Calculated properties

When zinc-blende ZnS [F-43m] is calculated with r2SCAN+D4, the calculated band gap is 2.75 eV. In experiments on it, the band gap is 3.6 eV (sphalerite).
We ran LDA on PtAs2 [Pa-3] and found that its lattice constant a is 5.943 Å. In experiments on it, a = 5.966 Å (pyrite).
When rock-salt europium monoxide is calculated with PBE+D3, the bulk modulus is 104 GPa. As measured, it has a bulk modulus of 118 GPa (high-pressure compression).
When CsGdCdSe3 [Cmcm] is calculated with vdW-DF-cx, the calculated band gap is 1.44 eV. In experiments on it, the band gap is 2.6 eV (single crystal, (010) face).
When CaTi2O4-type magnesium chromite is calculated with PBE0, the lattice constant a is 2.845 Å, the lattice constant b is 9.474 Å and the lattice constant c is 9.653 Å. Experimentally, it has a = 2.851, b = 9.489, c = 9.679 Å (powder, X-ray diffraction, on the paper's own axes).
We ran GGA-PBEsol on wurtzite magnesium telluride [P63mc] and found that its energy of formation is -0.83 eV/atom. In the lab, MgTe (P63mc) shows a formation enthalpy of -208 kJ/mol (powder, tabulated experimental enthalpy).
We ran GGA-PBE on cubic cadmium telluride (remark: without LO-TO splitting) and found that its top optical phonon is 130 cm-1. Experimentally, CdTe (F-43m) has a highest zone-centre phonon of 141 cm⁻¹ (Raman scattering).
When hafnium indium carbide MAX phase [P63/mmc] is calculated with r²SCAN, the longitudinal speed of sound is 4.92 km/s and the Debye temperature is 377 K. As measured, it has a Debye temperature of 330 K (211 MAX phase, calorimetric).
When cubic lithium oxide [Fm-3m] (based on the r2SCAN crystal structure) is calculated with QSGW with the vertex, the calculated band gap is 9.12 eV. As measured, it has a band gap of 8.0 eV (single crystal).
We ran r²SCAN on monoclinic AsISe [P21/c] and found that its volume is 32.8 Å³/atom. Experiment gives it a volume of 30.09 Å³/atom (diffraction).
When orthorhombic cesium mercury sulfide Cs2Hg3S4 [Ibam] is calculated with LAK, the lattice constant a is 6.398 Å, the lattice constant b is 12.068 Å and the lattice constant c is 14.626 Å. As measured, it has a = 6.278, b = 11.601, c = 14.431 Å (293 K, diffraction, on the paper's own axes).
When CsCl-type thallium chloride (geometry optimized at the r²SCAN+rVV10 level) is calculated with QSGW, the calculated least direct gap is 4.28 eV. In the lab, it shows a smallest direct gap of 3.41 eV (CsCl structure, 4.2 K, X6+ to X6-).
We ran vdW-DF-cx on tetragonal AuCl3Cs perovskite [I4/mmm] and found that its energy of formation is -1.20 eV/atom.
When β-germanium nitride [P63/m] is calculated with RPBE, the lattice constant a is 8.184 Å and the lattice constant c is 3.135 Å. In the lab, Ge3N4 (P63/m) shows a = 8.028, c = 3.077 Å (β).
When KTiO(AsO4) [Pna21] is calculated with r2SCAN+D3, the volume is 14.4 Å³/atom. Experiment gives KTiO(AsO4) (Pna21) a volume of 14.43 Å³/atom (293 K, diffraction).
We ran revPBE+D3 on cubic YIG [Ia-3d] and found that its longitudinal speed of sound is 6.75 km/s, its transverse speed of sound is 3.57 km/s and its Debye temperature is 521 K. As measured, it has a longitudinal speed of sound of 7.29 km/s (garnet, 293 K), a transverse speed of sound of 3.87 km/s (garnet, single crystal) and a Debye temperature of 567 K (garnet, 293 K, from elastic constants, from room-temperature elastic constants).
We ran revPBE on scheelite-type strontium molybdate [I41/a] (remark: the highest of several in any direction) and found that its LO phonon at Γ is 875 cm⁻¹.
We ran GGA-PBEsol on scheelite-type barium tungstate and found that its lattice constant a is 5.605 Å and its lattice constant c is 12.555 Å. Measurements on BaWO4 (I41/a) find a = 5.612, c = 12.706 Å (scheelite).
When HgTe [F-43m] is calculated with HSE06+D3, the calculated band gap is 0.00 eV. As measured, it has a band gap of 0.0 eV (300 K).
We ran vdW-DF-cx on D022 TiAl3 [I4/mmm] and found that its energy of formation is -0.40 eV/atom. Experimentally, it has a formation enthalpy of -35 kcal/mol (298 K).
We ran PBE+U on 6H-B Ba3NiO9Sb2 and found that its spin moment of Ni is 1.69 μB.
When phenakite-type FLiBe is calculated with vdW-DF3-opt2, the energy of formation is -3.25 eV/atom. Measurements on it find a formation enthalpy of -2273 kJ/mol, or -3.365 eV/atom (298 K, Kubaschewski's thermochemical tables).
When tetragonal P2S8Zn3 [P-4n2] is calculated with RPBE, the energy of formation is -0.42 eV/atom.
When cubic cobalt(II) oxide [Fm-3m] is calculated with HSEsol (remark: without LO-TO splitting), the top optical phonon is 367 cm-1. As measured, it has a highest zone-centre phonon of 335.2 cm⁻¹ (295 K, infrared reflectivity).
When bismuthinite (bismuth sulfide) [Pnma] (geometry optimized at the r²SCAN+rVV10 level) is calculated with r2SCAN+rVV10 with independent particles and G0W0's gap, the electronic permittivity is 11.7. When it is measured, the electronic permittivity is 10.9 (orthorhombic).
We ran PBE0 on columbite manganese niobate and found that its calculated band gap is 4.61 eV.
When Cr5Si3 [I4/mcm] is calculated with PBE+D3, the volume is 11.4 Å³/atom. As measured, it has a volume of 12.18 Å³/atom (diffraction).
When arcanite (potassium sulfate) is calculated with GGA-PBE, the energy of formation is -1.87 eV/atom. Measurements on it find a formation enthalpy of -1437.8 kJ/mol (arcanite, 298 K).
We ran revPBE+D3 on spinel nickel chromite [Fd-3m] (remark: D3 may have made this false) and found that its lattice constant a is 8.309 Å. In experiments on it, a = 8.316 Å (spinel).
We ran MS2 on B2 AlSc and found that its volume is 18.8 Å³/atom.
We ran RPBE on CsLaP4O12 [P21] and found that its lattice constant a is 7.415 Å, its lattice constant b is 9.545 Å, its lattice constant c is 9.104 Å and its cell angle β is 99.69 degrees.
When K [Im-3m] is calculated with revPBE+D3, the bulk modulus is 4 GPa. In experiments on it, the bulk modulus is 3.2 GPa (isothermal).